compound; space group; system; functional; remark; result; experimental value
NaAuS4O14; P21/c; -; r²SCAN; -; "field gradient Vzz (Au) -8.99 ×10²¹ V/m²; field gradient's asymmetry (Au) 0.45"; -
Sb2Se2S; No. 166; holes; r2SCAN + spin-orbit coupling; The undoped crystal's own electrons and holes change the coefficient by 10 μV/K or more up to 10¹⁸ per cm³ at 300 K, up to 10¹⁹ at 600 K and up to 10²⁰ at 900 K, and the second set's often at heavier doping and lower temperature too. Those values hang on the gap, and on giving electrons and holes the same relaxation time. r2SCAN usually makes a gap too narrow. HSE06 gives these bands a gap of 0.18 eV; highest power factor over relaxation time (with a coefficient of at least 100 microvolt per K, 300 K) 16 ×10¹⁰ W/(m K² s); -
Ba3Ir; No. 65; -; r2SCAN+rVV10; -; magnetic moment 0.00 μB per atom; -
K2AmO3; No. 12; -; r²SCAN; -; site moments (Am) 4.66 μB; -
Y5IrPd2; No. 55; 193Ir Mössbauer spectroscopy; r²SCAN; -; "quadrupole splitting (Ir) -3.97 mm/s; field gradient Vzz (Ir) -25.6 ×10²¹ V/m²; field gradient's asymmetry (Ir) 0.18"; -
Li4TiIrO6; No. 5; -; r²SCAN; -; "field gradient Vzz (Ir) -24.4 ×10²¹ V/m²; field gradient's asymmetry (Ir) 0.18"; -
Bi4Te5Se; No. 12; holes; r2SCAN + spin-orbit coupling; The undoped crystal's own electrons and holes change the coefficient by 10 μV/K or more up to 10²¹ per cm³ at 300 K, up to 10²¹ at 600 K and up to 10²¹ at 900 K, and the second set's often at heavier doping and lower temperature too. Those values, of which some even have their sign reversed, hang on the overlap, and on giving electrons and holes the same relaxation time. r2SCAN can close a real gap. HSE06 gives these bands no gap; Seebeck coefficient at 900 K (doping 1e+21 per cm³) 4 μV/K; -
SrFe2Ge2; C2/m; -; r2SCAN + spin-orbit coupling; -; "orbital moments (spins along [1 0 0.16], Fe) 0.072 μB; orbital moments (spins along [1 0 0.16], Ge) 0.000 μB; orbital moments (spins along b, Fe) 0.063 μB; orbital moments (spins along b, Ge) 0.002 μB"; -
Ba3InN; No. 2; -; r2SCAN+rVV10; -; "plasma frequency 0.79 eV; rms Fermi velocity 1.67 ×10⁵ m/s; resistivity times mean free path 144 ×10⁻¹⁶ Ω m²; lowest plasma frequency 0.47 eV; highest plasma frequency 1.15 eV; resistivity times mean free path along best axis 72.2 ×10⁻¹⁶ Ω m²"; -
Ga2Te5; No. 9; -; HSE06; -; calculated least direct gap with spin-orbit coupling 1.15 eV; Ga2Te5 (I4/m): smallest direct gap = 1.36 eV (film, optical absorption corrected for scattering)
Na2Ge3P3; No. 12; interstitial H; DD-RSH-CAM; -; "transition level above valence band (+1/-1) 1.56 eV; transition level below conduction band (+1/-1) 0.34 eV"; -
Bi3AsSe3; P21/m; holes; r2SCAN + spin-orbit coupling; The undoped crystal's own electrons and holes change the coefficient by 10 μV/K or more up to 10¹⁹ per cm³ at 300 K, up to 10²⁰ at 600 K and up to 10²⁰ at 900 K, and the second set's often at heavier doping and lower temperature too. Those values, of which some even have their sign reversed, hang on the gap, and on giving electrons and holes the same relaxation time. r2SCAN usually makes a gap too narrow. HSE06 gives these bands a gap of 0.04 eV; Seebeck coefficient at 300 K (doping 1e+21 per cm³) 48 μV/K; -